Calculated properties

At the DFT-PBEsol level, Pt2NiCu3 (Cm) (-2% biaxial strain in the (001) plane) shows a mean atomic volume of 12.2 Å^3/atom. According to DFT-PBE, Sn2SSe (R-3m) has a mean atomic volume of 26.3 Å^3/atom. According to DFT (LDA), trigonal ZrCr2MoN4 (P3m1, No. 156) (P3m1 order with 6% unlike pairs) has a mean atomic volume of 9.2 Å^3/atom. At the PW91 level, WC-type niobium(III) nitride shows a mean atomic volume of 11.0 Å^3/atom. In the lab, it shows a volume of 10.44 Å³/atom (diffraction).